Calculated properties

[PBE] rock salt NbC (Fm-3m): unit cell dimension a = 4.485 Å, theoretical density = 7.724 g/cc, average nearest-neighbor distance = 2.243 Å, smallest interatomic separation = 2.243 Å [measured: a = 4.466 Å, density = 7.82 g/cm³ (face-centred cubic)]
[PBEsol] hexagonal CaCuP (P6_3/mmc), Pd at the Cu position, substituted fraction x = 1/8: substitution energy = -0.6 eV
[PET-OMat-S (machine-learned potential)] orthorhombic Cs2SnGeBr4Cl2 (Pmmm): isotropic shear modulus μ (Hill approximation) = 9.96 GPa, isotropic Young's modulus in the Voigt–Reuss–Hill (VRH) scheme = 25.88 GPa, ω_max(Γ) of the simulation cell = 140.3 cm-1
[HSE06] orthorhombic CsI3 (Pnma), (001) face, 10.5 Å slab: calculated E_gap = 2.8 eV [measured: bulk CsI3 (Pnma): band gap = 1.79 eV (single crystal)]
[PBE+D4] rhombohedral InSe (R3m), sheet, 3L: ionisation energy = 5.6 eV
[PBE] cubic Li3Ag (Fm-3m) (remark: doubtful: the cell and its end members may not have kept one structure): ΔE_mix vs. Im-3m Li and Im-3m Ag = -150.0 meV per atom
[LDA] beta-HgS (F-43m): atomic volume = 25 Å³ per atom [measured: volume = 25.05 Å³/atom (diffraction)]
[PBEsol] 4H-GeC, Bi at the Ge position (site 2 of 2), doped at 1 in 16, biaxially strained by -2% in the (0001) plane: unit cell dimension a = 3.157 Å, c = 10.86 Å, average nearest-neighbor distance at the 4-coordinate dopant site = 2.181 Å, per-atom volume change ΔV/V0 = 1.861 %
[PBE] InSb3Te6, sheet (remark: doubtful): EA = 4.5 eV
[PBE] orthorhombic TaWMo (Cmmm), (010) face, 6.8 Å slab: average nearest-neighbor distance = 2.752 Å, distance between the top and bottom atomic planes of the slab = 4.489 Å, smallest interatomic separation = 2.743 Å
[LDA] α-MoO3, sheet, 1 monolayer: EA = 7.1 eV [measured: MoO3 (Pnma): electron affinity = 6.4 eV]
[PW91] tetragonal Ag2ReTcO8 (I-4): E_f = -1.4 eV per atom